DFT results

At the vdW-DF-cx level, hexagonal CsNaS in P-6m2 (remark: without LO-TO splitting) shows a highest Γ-point phonon frequency of 252 1/cm.
According to r²SCAN+rVV10, MoRu2Ni in P-6m2 (at 1.5 GPa) has a volume of 13 Å3/atom.
According to r²SCAN-L, monoclinic Cd5HgO6 in C2/m (remark: doubtful) has an electronic DOS in a window of about ±0.4 eV centered on the Fermi energy of 0.282 states/eV per atom.
According to AK13, monoclinic InBiS4 in P2/c has a calculated bandgap of 0.6 eV.
Experiment gives CoSi (cubic, P213) a density of 6.6 g/cm³. At the r2SCAN meta-GGA level, monoclinic CoSi in C2/m shows a ρ of 6.064 g/cm^3, a mean nearest-neighbour (NN) spacing of 2.256 Å, an a of 6.469 Å, a b lattice parameter of 3.733 Å, a lattice parameter c of 4.498 Å and a conventional unit cell angle β of 118.7 °.
According to MS-B86bl, Al5P4As in I-4m2 (-1.2% uniaxial strain along [100]) has an elastic strain energy of 1.274 meV atom⁻¹ and a uniaxial stress (tension positive) of -1.583 GPa.
According to SevenNet-0+D3(BJ) (machine-learned potential), tetragonal ordered Cs0.25Rb0.75CaAs0.5Sb0.5 in I4mm has a volume of 37 Å3/atom.
According to DFT (PBEsol), In4PSb3 in P-4m2 has a frequency of the lowest Γ-point optical mode (negative values denote imaginary frequencies) of 33.67 1/cm.
At the GAM level, orthorhombic Rb2Li2CaZnSe4 in C222 shows a calculated bandgap of 2.1 eV.
At the DFT-LDA level, orthorhombic VRuIr2O8 in Immm shows a net spin moment of 0.0 μB per atom.
At the HSE06 hybrid DFT level, trigonal Ba3HfZr2O9 in P-3m1 shows a calculated direct band gap of 5.083 eV.
According to DFT (PBEsol), Rb3TeH in Pm-3m has a volume of 34 Å3/atom.
Measurements on unstrained ScVO4 (I41/amd) find an optical gap of 3.49 eV (77 K, lowest band of the luminescence excitation spectrum). At the r²SCAN+D3(BJ) level, scheelite-type ScVO4 in I41/a (-0.75% biaxial strain in the (001) plane) shows a calculated direct band gap of 2.793 eV.
According to optB88-vdW, trigonal TlMgInCl6 in P312 has a volume of 28 Å3/atom.
According to PET-MAD-S 1.6 (machine-learned potential), tetragonal Ba2RuRhSi2 in P-4m2 has a bulk elastic modulus of 44 GPa.
At the PET-MAD-S 1.6 (machine-learned potential) level, tetragonal MgAgAs in P4/nmm (remark: without LO-TO splitting) shows a highest Γ-point phonon frequency of 231 1/cm.